ordered Ba0.5Sr0.5MoO4 (space group Pm), +1.6% equibiaxial strain in (100), other strain components zero / DFT (PBEsol) (remark: without LO-TO splitting) / highest optical phonon frequency at Γ 904 cm-1; vs experimental value: unstrained Ba0.5Sr0.5MoO4 (alloy, I41/a): highest zone-centre phonon = 892 cm⁻¹ (FT-Raman)